Computed values

We ran DFT-r2SCAN on tetragonal CaPtZn₄Si₂ (P4/mmm) and found that its volume is 18 A^3/atom.

We ran DFT-r2SCAN on cubic Ti₃WC₄ (Pm-3m) and found that its volume is 10 A^3/atom.

When monoclinic BaPbSiO₃(SeO₃) (Cm) is calculated with DFT-r2SCAN, the volume is 16 A^3/atom.

When Tl3PaS4 (I-43m) is calculated with r2SCAN+rVV10, the volume is 28 A^3/atom.

When cubic CsK₂MoF₆ (F-43m) is calculated with r2SCAN+U, the volume is 19 A^3/atom.

In experiments on LaIrSi (P213), the volume is 21.47 Å³/atom (diffraction). We ran DFT-PBE on LaIrSi (P4/nmm) (no spin) and found that its volume is 22 A^3/atom.

When Ba2MgHfTe5 (Cmc21) is calculated with DFT-r2SCAN, the volume is 36 A^3/atom.

In experiments on Li3Pd (Fm-3m), the volume is 14.80 Å³/atom (diffraction). We ran DFT-PBE on cubic Li₃Pd (Fm-3m) and found that its volume is 15 A^3/atom.

When tetragonal ScNb₂Si₂ (I4/mmm) is calculated with DFT-r2SCAN, the volume is 18 A^3/atom.

When tetragonal KBaTa₂O₆ (P4/mmm) is calculated with DFT-r2SCAN, the volume is 13 A^3/atom.

We ran DFT-r2SCAN on hexagonal Ti₃Cr₃Si₂B (P-62m) and found that its volume is 13 A^3/atom.

We ran DFT-PBE on LaBC3 (Pbam) and found that its volume is 11 A^3/atom.

We ran HSEsol on tetragonal Na₂CdGeS₄ (I-4) and found that its volume is 24 A^3/atom.

When rhombohedral PbPdF₆ (R-3) is calculated with DFT-PBE, the volume is 16 A^3/atom.

When orthorhombic CaAgSn (Pnma) is calculated with DFT-r2SCAN, the volume is 25 A^3/atom.

In the lab, NaF (Fm-3m) shows a volume of 12.44 Å³/atom (303 K, diffraction). When rock-salt NaF (Fm-3m) is calculated with DFT-r2SCAN, the volume is 12 A^3/atom.